Calculated properties

formula	symmetry	system	functional	remark	highest zone-center phonon frequency [cm-1]	expt.
CaBiSe2F	P4/nmm	-	PBEsol	without LO-TO splitting	321	-
BaPb3S4	P4/mmm	-	SevenNet-l3i5 (machine-learned potential)	without LO-TO splitting	221	-
C20H8Cl4N2	P21/c	at 3 GPa	rVV10	without LO-TO splitting	3176	-
ZnSnO3 (zinc metastannate)	Amm2	-	rigid-ion Morse (force field)	without LO-TO splitting	813	-
Ca2Au3P	R-3m	-	PET-OMat-S (machine-learned potential)	without LO-TO splitting	199	-
CoPTe	P213	-	PET-OMAD-S (machine-learned potential)	without LO-TO splitting	358	-
ordered Ba0.8Ca0.2O	I4/m	-	MACE-MPA-0 (machine-learned potential)	without LO-TO splitting	308	-
Sr2Al2O5	P4/mmm	-	CHGNet 0.3.0 (machine-learned potential)	without LO-TO splitting	732	-
ordered Si0.5Ge0.5	P-6m2	biaxial ε∥ = +0.75%, (10-10) plane	HSE06	without LO-TO splitting	467	Si0.5Ge0.5 (diamond-type random alloy, Fd-3m): highest zone-centre phonon = 490 cm⁻¹ (film, 300 K, Raman scattering)
C24H12	P21/c	at 2 GPa	r2SCAN+D3(BJ)	without LO-TO splitting	3240	-
ordered SrPtSi0.5Ge2.5	Amm2	-	MACE-MPA-0 (machine-learned potential)	without LO-TO splitting	290	-
C24H12B2N4S4	P-1	at 1 GPa	rVV10	without LO-TO splitting	3141	-
ZrSi5N8	I-4	-	PBEsol	without LO-TO splitting	962	-
Lu6Te2S	C2/m	-	PET-MAD-S 1.6 (machine-learned potential)	without LO-TO splitting	242	-
PbAg2SnS4	I222	-	PET-OMAD-S (machine-learned potential)	doubtful: it relaxed to a cell whose proportions differ from the given one's by over 8%; without LO-TO splitting	335	-
C5H7F2N5	Pnma	-	rVV10	without LO-TO splitting	3271	-